Computed values

## rhombohedral KYS2 (space group R-3m), ε_biax = +3% in the (0001) plane
DFT-PBE results
remark: without LO-TO splitting
top zone-centre optical mode: 249 cm-1

## monoclinic InGaO3 (space group Cm), +1.6% [001] uniaxial strain
CHGNet 0.3.0 (machine-learned potential) results
volume per atom: 13 Å3/atom
measured: unstrained InGaO3 (P63/mmc): volume 11.42 Å³/atom (diffraction)

## InGaAs2 (space group Cm)
DFT-PBE results
heat of formation: -0.3 eV/atom

## cubic Na3PSe4 (space group I-43m)
DFT-PBEsol results
ν_VRH: 0.357
isotropic aggregate VP: 3.046 km s⁻¹
transverse wave speed cT in a polycrystalline solid: 1.437 km s⁻¹
θD from elastic constants: 167.7 K

## monoclinic HfTaC2 (space group P2/m)
vdW-DF results
electronic DOS in a window of about ±0.4 eV centered on the Fermi energy: 0.263 states/eV per atom

## cubic Cs2InTiH6 (space group Fm-3m)
MACE-MPA-0 (machine-learned potential) results
lowest optical-branch frequency at the BZ center (negative for an imaginary mode): 55.63 cm-1

## orthorhombic Pb3HfTi2O9 (space group Cmmm), at 2 gigapascals
DFT (LDA) results
volume per atom: 12 Å3/atom

## orthorhombic HfWSi4 (space group Amm2)
vdW-DF-cx results
electronic DOS in a window of about ±0.2 eV centered on the Fermi energy: 0.453 states/eV per atom

## orthorhombic TiTaNbCo9 (space group Amm2)
DFT-PBE results
remark: doubtful
electronic DOS in a window of about ±0.4 eV centered on the Fermi energy: 1.118 states/eV per atom
spin polarization near EF: -30.48 %

## gamma-trisilicon tetranitride
PBE+D2 results
remark: doubtful: it includes the strain energy of another functional's geometry
energy relative to the P31c phase: 95.48 meV/atom

## CrPSe4, 2D sheet
DFT-PBE results
maximum site-projected spin moment: 2.704 μ_B

## trigonal ZrSi3C2Ge2 (space group P3m1)
DFT-PBE results
electronic DOS in a window of about ±0.2 eV centered on the Fermi energy: 0.333 states/eV per atom

## HfZr2N3 (space group P-3m1), -1% biaxial strain in the (0001) plane
DFT-PBE results
electronic DOS in a window of about ±0.4 eV centered on the Fermi energy: 0.328 states/eV per atom
E_strained − E_unstrained: 3.259 meV/atom
avg. in-plane stress (+ = tension): -4.356 GPa

## tetradymite-type Bi2SeTe2 (space group R-3m)
DFT (r2SCAN) results
remark: doubtful: it includes the strain energy of another functional's geometry
energy relative to the Cm phase: -104.8 meV/atom

## trigonal InGa3TeSe3 (space group P3m1), ε_biax = -1.6% in the (0001) plane
PBE+D3(BJ) results
calculated energy gap: 0.7 eV

## cubic Ag2VNbO6 (space group Fm-3m), at the lattice parameters of Na2VNbO6
MACE-MPA-0 (machine-learned potential) results
remark: without LO-TO splitting
top zone-centre optical mode: 885 cm-1

## Sr2HfTaO6 (space group P4/mcc)
DFT-PBE results
heat of formation: -3.1 eV/atom

## trigonal MoSiC2 (space group P3m1)
PW91 results
electronic DOS in a window of about ±0.4 eV centered on the Fermi energy: 0.427 states/eV per atom

## tetragonal lead titanium oxide (space group P4mm)
GW (G0W0 from PBEsol) results
calculated minimum direct energy gap: 4.009 eV

## hexagonal SnSiC2 (space group P63mc), +1.5% [11-20] uniaxial strain
DFT-PBEsol results
volume per atom: 13 Å3/atom

## rhombohedral LaRh3 (space group R-3m), -2% [11-20] uniaxial strain
PET-OMat-S (machine-learned potential) results
volume per atom: 18 Å3/atom
measured: unstrained LaRh3 (R-3m): volume 18.06 Å³/atom (diffraction)

## monoclinic La8N4O3Se3 (space group Pm)
PBE0@PBE results
calculated energy gap: 2.6 eV

## monoclinic K2Hg3Si2S8 (space group C2)
r2SCAN+D3(BJ) results
CBM effective mass: 0.45 m₀

## cubic SrVO3 (space group Pm-3m), at 12 GPa
DFT-PBE results
remark: doubtful
magnetization M: 0.1 Bohr magnetons per atom